DFT results

r2SCAN predicts that InAl2P2As (I-4m2) has a hole eff. mass (directional harmonic avg.) of 0.283 mₑ. r2SCAN gives Rh (P63/mmc) a volume of 13.7 Å^3/atom. In the lab, Rh (Fm-3m) shows a volume of 13.75 Å³/atom (diffraction). r2SCAN gives Ga6P4AsSb (P3m1) (remark: without LO-TO splitting) a maximum zone-center phonon frequency (no LO-TO splitting) of 373 cm-1. HSE06 predicts that Nb2C (P-3m1) has a calculated E_gap of 0.00 eV. As measured, NbC0.5 (alloy, orthorhombic) has a band gap of 0 eV (a metal, no gap). r2SCAN+SOC predicts that Ti2Sn (P63/mmc) (+1.5% (0001) biaxial strain) has a near-Fermi-level density of states (DOS, window half-width ≈ 0.2 eV) of 0.498 states/eV per atom, a strain energy E_s of 7.701 meV per atom and an average in-plane stress (tensile positive) of 4.375 GPa. PET-OMAD-S (machine-learned potential) predicts that BaZnO2 (Cmcm) has an average κ_L at 300 K of 3.766 W/(m K) and a mean phonon thermal conductivity κ_ph at 300 K, excluding phonon-isotope scattering of 3.786 W/(m K). PBEsol predicts that In3Ga2As2P3 (R3m) has a volume of 24.3 Å^3/atom. HSE06 predicts that Lu2Sc2InN5 (R3m) has a calculated E_gap of 1.47 eV. HSE06 predicts that PdPt3Zn4 (P4/mmm) has a near-Fermi-level density of states (DOS, window half-width ≈ 0.2 eV) of 0.161 states/eV per atom. MACE-MPA-0 (machine-learned potential) predicts that Ba3Sr3B2P2O6 (P-6m2) has a formation energy from the elements of -2.37 eV per atom. HISS+SOC gives Na2LiAlI4 (I4/mmm) a conduction-band effective mass of 0.24 mₑ. r2SCAN predicts that NiAs-type TiAs (P63/mmc) has a room-temperature resistivity of 34.0 μΩ cm. PBEsol gives Ag5In (P-6m2) a near-Fermi-level density of states (DOS, window half-width ≈ 0.2 eV) of 0.274 states/eV per atom, a Drude plasma energy ħω_p averaged over directions of 7.632 eV, an in-plane Drude plasma frequency of 7.586 eV, an intraband plasma frequency ω_p (E ∥ c) of 7.724 eV, a direction-averaged ρλ of 10.71 10⁻¹⁶ Ω m² and a ρ_0λ within the basal plane of 10.28 10⁻¹⁶ Ω m². PBEsol gives TiZrWN3 (P-6) a volume of 10.5 Å^3/atom. r2SCAN+D3(BJ) predicts that POFCl2 (P21/c) (at 4 GPa) (remark: without LO-TO splitting) has a maximum zone-center phonon frequency (no LO-TO splitting) of 1333 cm-1. r2SCAN predicts that Ag2SnGeBr6 (R3) has a formation energy from the elements of -0.70 eV per atom.